Computed values

We ran PBEsol on a (110)-oriented film of CuCl (copper monochloride) (about 9 Å thick, with Br for the outermost Cl) and found that its valence band maximum below the vacuum level is 5.12 eV.
We ran HSE06@PBE on a sheet of MgAl2H8 and found that its valence band maximum below the vacuum level is 8.69 eV.
When a sheet of MoSTe is calculated with PBE (remark: doubtful), the valence band maximum below the vacuum level is 4.42 eV.
We ran PBEsol on rhombohedral AlAs5Ga2In2 (11-20) (R3m) (6.2 Å film) and found that its valence band maximum below the vacuum level is 5.07 eV.
When rhombohedral AlGa4P5 (11-20) (R3m) (3.8 Å film) is calculated with LDA, the valence band maximum below the vacuum level is 5.81 eV.
We ran vdW-DF-cx on the (10-10) surface of MgTe (P63mc) (4.0 Å film) and found that its valence band maximum below the vacuum level is 5.58 eV.
Experimentally, Sb2Se3 (orthorhombic, Pbnm setting, Pnma) has an ionisation energy of 5.13 eV ((100) face, XPS valence band edge and secondary electron cut-off). When a nanosheet of antimonselite (diantimony triselenide) (2 layers) is calculated with rev-vdW-DF2, the valence band maximum below the vacuum level is 5.21 eV.
When a nanosheet of hexagonal GST-124 (1 layer) is calculated with LDA, the valence band maximum below the vacuum level is 4.28 eV.
We ran PBE+D3 on rock-salt lithium chloride (001) (12.9 Å film) and found that its valence band maximum below the vacuum level is 6.94 eV.
We ran PBEsol on a (11-20)-oriented film of InN (indium mononitride) (about 7 Å thick, with Ga for the outermost In) and found that its valence band maximum below the vacuum level is 5.74 eV.
When a sheet of ZrSe2 is calculated with PBEsol, the valence band maximum below the vacuum level is 5.53 eV.
We ran LDA on a nanosheet of monoclinic S5Se3Sn4 (Cm) (2 layers) (remark: doubtful) and found that its valence band maximum below the vacuum level is 6.33 eV.
When hexagonal C2HfSi (11-20) (P6_3mc) (6.7 Å film) is calculated with HSE06@PBE, the valence band maximum below the vacuum level is 4.22 eV.
We ran PBE on monoclinic Cd5Se2Te3 (010) (Cm) (9.1 Å film) and found that its valence band maximum below the vacuum level is 5.46 eV.
We ran LDA on a nanosheet of hexagonal BN (boron nitride) (P-6m2) (1 layer) and found that its valence band maximum below the vacuum level is 6.09 eV.
When trigonal CdSb2Sn (11-20) (P3m1) (9.2 Å film) is calculated with LDA, the valence band maximum below the vacuum level is 4.81 eV.
We ran HSE06@PBE on the (11-20) surface plane of rhombohedral CsBrF6 (cesium hexafluorobromate(V)) (R-3) (11.9 Å film) and found that its valence band maximum below the vacuum level is 9.12 eV.
Experimentally, MoS2 (2H monolayer, P63/mmc) has an ionisation energy of 6.02 eV (monolayer, UPS). We ran LDA on a nanosheet of 3R-moly disulfide (4 layers) (remark: doubtful) and found that its valence band maximum below the vacuum level is 5.39 eV.
We ran PBE on a (11-20)-oriented film of Al2GaSb3 (about 9 Å thick ({110} on the underlying cubic axes), with P for the outermost Sb) and found that its valence band maximum below the vacuum level is 5.03 eV.
When trigonal AlB3N4 (11-20) (P3m1) (5.4 Å film) is calculated with HSE06@PBE, the valence band maximum below the vacuum level is 6.38 eV.
We ran r2SCAN+rVV10 on a sheet of Sb4SeTe5 (C2/m) (1 layer) and found that its valence band maximum below the vacuum level is 5.09 eV.
We ran PBE+D3(BJ) on a sheet of Ti2N2ClBr (Pmm2) (1 layer) (remark: doubtful) and found that its valence band maximum below the vacuum level is 6.14 eV.
We ran HSE06@PBE on beta-trigermanium tetranitride (0001) (P6_3/m) (4.6 Å film) and found that its valence band maximum below the vacuum level is 6.91 eV.
When AlSb (F-43m) is measured, the ionisation energy is 5.2 eV. When the (10-10) surface of wurtzite AlSb (P63mc) (3.8 Å film) is calculated with PBE, the valence band maximum below the vacuum level is 5.22 eV.
We ran r2SCAN on rutile hafnium(IV) oxide (001) (11.2 Å film) and found that its valence band maximum below the vacuum level is 5.72 eV.
In the lab, GeSe (orthorhombic (GeS-type, Pnma)) shows an ionisation energy of 5.47 eV (photoemission). We ran r2SCAN on a nanosheet of orthorhombic germanium(II) selenide (2 layers) and found that its valence band maximum below the vacuum level is 4.70 eV.
We ran PBE+D3 on hexagonal ClFSr (11-20) (P6_3/mmc) (6.2 Å film) and found that its valence band maximum below the vacuum level is 5.75 eV.
When orthorhombic HfPbS3 (010) (Pnma) (5.7 Å film) is calculated with PBE, the valence band maximum below the vacuum level is 5.75 eV.
When a nanosheet of SSeZr is calculated with HSE06@PBE, the valence band maximum below the vacuum level is 6.33 eV.
We ran HSE06@PBE on a nanosheet of trigonal PbBr2 (plumbous bromide) (P3m1) (2 layers) and found that its valence band maximum below the vacuum level is 7.41 eV.
When the (001) surface plane of hübnerite (manganese tungsten oxide) (10.0 Å film) is calculated with PBE, the valence band maximum below the vacuum level is 5.22 eV.
We ran PBE+D3(BJ) on a (001)-oriented film of GeO2 (germanium(IV) oxide) (about 11 Å thick, with Se for the outermost O) and found that its valence band maximum below the vacuum level is 6.32 eV.